Simulation summary

compound & symmetry & functional & V/N [Å^3/atom] & experimental value \\
\hline
K2PdCl4 & P4/mmm & PBE & 31.0 & volume 28.77 Å³/atom (diffraction) \\
NaC6 & P63/mmc & r2SCAN+rVV10 & 10.3 & - \\
Re$_4$BC & P$\bar{6}$m2 & r2SCAN & 11.7 & - \\
Ba$_2$Lu$_3$F$_{13}$ & Cm & PBE & 16.8 & - \\
LiCoPO$_4$ (lithium cobalt phosphate) & Pna2$_1$ & r2SCAN+U & 11.9 & LiCoPO4 (Pnma): volume 10.15 Å³/atom (243 K, diffraction) \\
β-BiKP₂Se₆ & - & r2SCAN+rVV10 & 27.0 & volume 27.13 Å³/atom (diffraction) \\
RbV$_2$O$_5$ & Cc & r2SCAN & 16.6 & - \\
KTeO$_3$ & Fm$\bar{3}$m & r2SCAN+rVV10 & 13.4 & - \\
Rb$_2$V$_2$O$_3$S$_2$ & C2/m & r2SCAN+rVV10 & 19.1 & - \\
OsO$_2$F & C222$_1$ & r2SCAN+rVV10 & 11.2 & - \\
Be4CrO5 & P42/mmc & PBE+U & 7.9 & - \\
CsPb$_2$ScO$_6$ & C2/m & r2SCAN+rVV10 & 20.1 & - \\
Lu6Co6Ni16Al & Fm-3m & PBEsol & 13.2 & - \\
Lu$_3$BiO$_6$ & R$\bar{3}$ & r2SCAN & 14.8 & - \\
FeF3 & P6/mmm & r2SCAN+U & 15.6 & FeF3 (R-3c): volume 12.98 Å³/atom (diffraction) \\
LuIrIn5 & P4/mmm & PBE & 23.2 & - \\
TcO(SeO$_4$)·H$_2$O & C2 & r2SCAN & 12.3 & - \\
LaFe$_4$P$_2$ & P4$_2$/mnm & r2SCAN & 14.9 & - \\
KTaF$_6$ (potassium hexafluorotantalate) & P2/c & r2SCAN+rVV10 & 15.1 & - \\
BaAl2S4 & P4/nbm & r2SCAN & 25.8 & - \\
Li$_2$NdSb$_2$ & P4/nmm & r2SCAN & 23.4 & - \\
PbGeF$_4$ & P4/nmm & r2SCAN+rVV10 & 14.4 & - \\
K$_3$TiS$_4$ & P$\bar{4}$2$_1$c & r2SCAN+rVV10 & 28.4 & - \\
Li$_2$NdTe$_2$ & P$\bar{3}$m1 & r2SCAN & 26.7 & - \\